DFT results

According to hybrid DFT (HSE06), NaCaGaH6 in F-43m, No. 216 has a computed band gap of 1.8 eV.
At the DFT (PBE) level, Bi2SnTe4 in R-3m, No. 166 shows a computed band gap of 0.5 eV.
At the hybrid DFT (HSE06) level, Li3GaP2 in Cmce shows a computed band gap of 1.9 eV. Experimentally, Li3GaP2 (Cmce) has a band gap of 2.18 eV (powder, UV-Vis reflectance).
According to hybrid DFT (HSE06), Nb2O2BrF5 in P1, No. 1 has a computed band gap of 2.6 eV.